Calculated properties

* orthorhombic ordered TiCl$_{1.5}$Br$_{1.5}$ [Amm2], (010) biaxial strain, ε = +1.5%: r²SCAN+D3(BJ) optical absorption threshold at 10 per micron 1.226 eV, optical reflectivity at a wavelength of 589 nm 12.30 %, RI at 589 nm 2.047, extinction coefficient at 589 nm 0.230, RI at 193 nm 1.568, extinction coefficient at 193 nm 1.033
* monoclinic Si$_5$Te$_6$ [C2/m], keeping the Si$_5$Se$_6$ lattice: HSE06 DOS within ~0.4 eV of E$_F$ 0.264 states/eV per atom
* In4Ga2P5As [P3m1], +4.5% uniaxial strain along [1-100]: GW (G0W0 from HSE06) computed band-gap energy 0.85 eV
* orthorhombic Fe$_5$Al$_6$ [Immm], (010) biaxial strain, ε = +1%: PBEsol computed band-gap energy 0.00 eV
* tetragonal La$_3$Mn$_2$O$_7$ [I4/mmm]: HSE06 computed band-gap energy 0.00 eV
* monoclinic Ta$_4$VW [C2/m]: r2SCAN atomic volume 17.0 A^3/atom
* ErNiAs [F-43m]: PBEsol (remark: without LO-TO splitting) highest-frequency Γ mode without LO–TO splitting 181 cm⁻¹
* tetragonal VCu$_8$ [I4/mmm]: PET-OMat-S (machine-learned potential) bulk elastic modulus 138 GPa
* SnMoS4 [Cm]: rVV10 atomic volume 20.8 A^3/atom
* Mg6TiO8 [Fm-3m], +2% uniaxial strain along [001], other dimensions held: CAM-B3LYP computed E$_g$ (direct) 8.798 eV, E(ε) − E(0) 2.992 meV/atom, applied uniaxial stress (σ > 0 for tension) 4.670 GPa
* orthorhombic Ti$_3$Ag$_3$Au [Cmmm]: r2SCAN (remark: doubtful: it includes the strain energy of another functional's geometry) heat of formation -0.13 eV per atom
* inverse Heusler Fe$_2$CoSi: optPBE-vdW bulk elastic modulus 215 GPa
* Ba6Mo2N6O [R-3]: r2SCAN Debye characteristic temperature from elastic data 249.0 K
* tetragonal VRu$_3$ [I4/mmm]: r2SCAN heat of formation -0.07 eV per atom
* Ta3W3Ti2 [Immm]: MACE-MPA-0 (machine-learned potential) arithmetic mean of the Voigt and Reuss shear moduli 63.01 GPa, isotropic Young's modulus in the Voigt–Reuss–Hill (VRH) scheme 171.0 GPa, isotropic Poisson ratio (VRH) 0.357, longitudinal sound velocity v$_l$ (polycrystalline) 4.413 km/s, isotropic aggregate V$_S$ 2.080 km/s, Debye characteristic temperature from elastic data 271.2 K
* tetragonal AuBGeS$_4$ [I-4], keeping the AgBGeS$_4$ lattice: PBEsol (remark: doubtful) m$_e$* 0.24 m_e
* tetragonal Au$_2$InSn [P4/mmm]: HSE06 heat of formation -0.03 eV per atom
* monoclinic C$_2$H$_7$NS [Cc]: LDA computed band-gap energy 3.41 eV
* orthorhombic NiCo [Pmma], at 9 GPa: MACE-MPA-0 (machine-learned potential) atomic volume 10.5 A^3/atom
* monoclinic V$_3$Co$_7$ [C2/m]: r2SCAN unit cell dimension a 12.75 angstrom, b-axis length 3.497 angstrom, unit-cell parameter c 4.941 angstrom, ρ$_{calc}$ 8.748 g/cc, mean nearest-neighbour (NN) spacing 2.418 angstrom, conventional-cell β 103.0 °
* hexagonal VSi$_2$, (11-20) biaxial strain, ε = +1%: CHGNet 0.3.0 (machine-learned potential) atomic volume 12.8 A^3/atom; vs experimental value: unstrained VSi2 (P6422): volume = 12.82 Å³/atom (diffraction)
* triclinic CdAuF$_5$ [P-1], (001) biaxial strain, ε = -0.75%: evGW0@r²SCAN computed E$_g$ (direct) 6.909 eV
* tetragonal Sc$_3$IrZn$_2$ [I4/mmm], under biaxial strain of +2% in the (001) plane, other dimensions fixed: r2SCAN DOS within ~0.4 eV of E$_F$ 0.548 states/eV per atom, E(ε) − E(0) 10.01 meV/atom, average in-plane stress (tensile positive) 4.519 GPa
* TiSn3S4Te4 [C2], -0.75% biaxial strain in the (100) plane: PBEsol+DMFT largest paramagnetic-state d-shell local moment at long times 0.000 Bohr magnetons, max. instantaneous d moment 1.469 Bohr magnetons, ratio of the quasiparticle effective mass to the band mass 1.022
* 36H-SiC [P3m1], (0001) biaxial strain, ε = +1%: Vashishta (force field) E(ε) − E(0) 2.842 meV/atom, average in-plane stress (tensile positive) 4.327 GPa
* CoPt6Sn [P4/mmm]: LDA net spin moment 0.41 μB/atom
* cubic Lu$_3$AlO [Pm-3m]: MACE-MPA-0 (machine-learned potential) longitudinal sound velocity v$_l$ (polycrystalline) 4.033 km/s, isotropic aggregate V$_S$ 2.345 km/s, Debye characteristic temperature from elastic data 283.7 K
* monoclinic Zn$_7$Al$_3$ [C2/m]: PBEsol DOS within ~0.2 eV of E$_F$ 0.299 states/eV per atom
* tetragonal CaTiIrAl [P4/nmm]: PBEsol total-energy difference E − E(ordered F-43m) 89.59 meV/atom
* Mg2Ge [Pnma]: PBEsol atomic volume 19.9 A^3/atom
* monoclinic BaMg$_2$Si$_2$O$_7$ [C2/c], uniaxial strain ε = -1% along [100]: r2SCAN unit cell dimension a 7.171 angstrom, b-axis length 12.69 angstrom, unit-cell parameter c 13.81 angstrom, ρ$_{calc}$ 3.741 g/cc, mean nearest-neighbour (NN) spacing 1.771 angstrom, shortest Mg–neighbor distance in the first coordination shell 1.949 angstrom; vs experimental value: BaMg2Si2O7 (C2/c): a = 7.246, b = 12.714, c = 13.748 Å (on the paper's own axes)
* Al2SbBi [P-4m2]: HSE06 computed band-gap energy 1.15 eV